Pr8CoGa3 (P63mc): theory against experiment

### Lattice constant c
| source | value | notes |
|---|---|---|
| expt. | 6.903 Å | polycrystal, 295 K, powder XRD |
| expt. | 6.91 Å | Pr8CoGa3 type |
| PBE | 7.111 Å | calculated |

### Lattice constant a
| source | value | notes |
|---|---|---|
| expt. | 10.461 Å | polycrystal, 295 K, powder XRD |
| expt. | 10.489 Å | Pr8CoGa3 type |
| PBE | 10.55 Å | calculated |